Computed values

GFN1-xTB (tight binding) gives HfTi₂V₂N₅ in R3̄m (-1.6% [0001] uniaxial strain) (remark: doubtful: it relaxed to a cell whose proportions differ from the given one's by over 8%) an energy relative to the unstrained structure of 1.468 meV per atom and a uniaxial stress (tension positive) of -4.841 GPa.
RPBE gives FeCoPtNi in Pmmm a heat of formation of -0.17 eV per atom.
PBEsol gives NaSrHfBiO₆ in F4̄3m a calculated E_gap of 1.60 eV.
PBEsol predicts that ScInP₂ in P4/mmm has an electronic density of states near the Fermi level (within about 0.2 eV) of 0.338 states/eV per atom and an average band velocity magnitude at EF of 5.477 10⁵ m/s.
r²SCAN predicts that AuCu3-type YSn3 in Pm-3m (-2.4% uniaxial strain along [111]) has a cell volume per atom of 25.7 A^3/atom.
MACE-MPA-0 (machine-learned potential) gives CuPt-ordered Ga₂PAs (lattice parameters set to Al₂PAs values) a shear modulus (VRH average) of 40.55 GPa, a VRH Young's modulus of 103.8 GPa, a C11 of 139.8 GPa, a C12 of 52.42 GPa, a C13 of 45.04 GPa and a C33 of 145.1 GPa.
PBE gives MnFe₃Co₂Ni₂ in Fmmm an electronic density of states near the Fermi level (within about 0.2 eV) of 0.996 states/eV per atom, a spin polarisation near the Fermi level of -67.94 % and a maximum site-projected spin moment of 3.119 μ_B.
PBE predicts that YNi₁₂B₆ in R3̄m has a maximum site-projected spin moment of 0.000 μ_B.
PBE predicts that WHfC₂ in P6̄m2 has a ρ of 12.02 g cm⁻³, a ⟨dNN⟩ of 2.155 Å, a unit-cell parameter a of 3.732 Å, a c-axis length of 4.423 Å and an average nearest-neighbor distance at the 4-coordinate Hf site of 2.169 Å.
r²SCAN predicts that TaNb₃S₈ in Cmmm has a heat of formation of -1.08 eV per atom.
rev-vdW-DF2 predicts that cubic LuH₂ has a C44 of 81.49 GPa, a Hill-averaged Poisson ratio of 0.233, a longitudinal wave velocity of the polycrystalline aggregate of 4.398 km/s, a polycrystalline transverse sound velocity of 2.594 km/s and a ΘD (elastic) of 393.8 K. Experiment gives it a Debye temperature of 361 K.
MACE-MPA-0 (machine-learned potential) gives IrCo2Ni in P4/mmm a shear modulus (VRH average) of 128.2 GPa, a VRH Young's modulus of 324.3 GPa, a C11 of 411.2 GPa, a C12 of 101.5 GPa, a C13 of 171.9 GPa and a C33 of 356.4 GPa.
PBEsol gives Sn2Ge3Se3Te2 in R3m a unit-cell parameter a of 4.127 Å, a c-axis length of 51.65 Å, a ρ of 6.196 g cm⁻³, a ⟨dNN⟩ of 2.822 Å, a minimum first-shell distance around Sn of 2.848 Å and a distance from tin to the furthest atom in its first coordination sphere of 3.110 Å.
r2SCAN+D3(BJ) gives SbOBr₃ in C2/m an average nearest-neighbor distance at the 3-coordinate Sb site of 2.081 Å.
Stillinger-Weber (force field) gives Cd₃ZnSe₂Te₂ in P3m1 a lowest Γ-point phonon frequency excluding acoustic modes (imaginary reported as negative) of 40.90 cm-1.
PBEsol gives CoPt2NiAl4 in Amm2 an electronic density of states near the Fermi level (within about 0.2 eV) of 0.450 states/eV per atom, a shear modulus (VRH average) of 35.97 GPa and a VRH Young's modulus of 101.2 GPa.
MACE-MPA-0 (machine-learned potential) gives IrO₂ in P4₂/mnm ((110)-plane biaxial strain: +0.5%) an energy relative to the unstrained structure of 0.978 meV per atom and an average in-plane stress (tensile positive) of 2.791 GPa.
MACE-MPA-0 (machine-learned potential) predicts that hexagonal La2O3 in P-3m1 has a cell volume per atom of 16.5 A^3/atom. In experiments on La2O3 (Ia-3), the volume is 18.62 Å³/atom (diffraction).
SevenNet-0 (machine-learned potential) gives TiIrCoAl in P4mm a heat of formation of -0.77 eV per atom.
GFN1-xTB (tight binding) gives 3C-SiC in F4̄3m (-1% [001] uniaxial strain) a lowest Γ-point phonon frequency excluding acoustic modes (imaginary reported as negative) of 690.0 cm-1.
PBE+D3 gives MgCdZn₂O₄ in Pm a directionally averaged hole effective mass (harmonic mean) of 0.542 mₑ.
PET-OMat-S (machine-learned potential) predicts that RbLi₂SrSe₄ in I4mm has a heat of formation of -1.19 eV per atom.
r2SCAN+rVV10 predicts that 6R-TaS₂ in R3m (starting from R3m structure 2) (remark: doubtful: it includes the strain energy of another functional's geometry) has an energy relative to the 2H phase of 0.98 meV per atom.
rVV10 predicts that 2H-MoTe₂ in P6₃/mmc (+2.4% [11̄00] uniaxial strain) (remark: without LO-TO splitting) has a highest Γ-point phonon frequency of 271 cm-1. In experiments on unstrained MoTe2 (P63/mmc), the highest zone-centre phonon is 290 cm⁻¹ (micro-Raman).
SevenNet-0 (machine-learned potential) gives Rh2O3(II)-type Ga₂O₃ ((001)-plane biaxial strain: -1.2%) a cell volume per atom of 9.7 A^3/atom. In the lab, unstrained Ga2O3 (C2/m) shows a volume of 10.44 Å³/atom (273 K, diffraction).
PET-MAD-S 1.6 (machine-learned potential) predicts that GaAl₂P₂As in Imm2 has a heat of formation of -0.62 eV per atom.
LDA predicts that tetragonal rutile VO₂ (P = 5 GPa) has a cell volume per atom of 9.2 A^3/atom. In the lab, VO2 (P42/mnm) at ambient pressure shows a volume of 9.77 Å³/atom (diffraction).
PBE gives SrC2N2S2 in C2/c a cell volume per atom of 19.9 A^3/atom. In experiments on it, the volume is 19.12 Å³/atom (diffraction).
LDA predicts that YScGa₂O₆ in P2₁/c ((001)-plane biaxial strain: -2%) has a calculated E_gap of 2.40 eV.
GW (G₀W₀@PBE) predicts that GeSi3 in R3m (+2.4% biaxial strain in the (0001) plane, other dimensions held) has a calculated E_gap of 0.95 eV.
PBE predicts that cuprite Cu₂O (+4.5% [110] uniaxial strain) has a cell volume per atom of 13.6 A^3/atom. As measured, unstrained Cu2O (Pn-3m) has a volume of 12.97 Å³/atom (diffraction).
PBE gives D022 TiAl₃ in I4/mmm (P = 4.5 GPa) a calculated E_gap of 0.00 eV. In the lab, TiAl3 (phase not stated) at ambient pressure shows a band gap of 0 eV (metallic, no gap).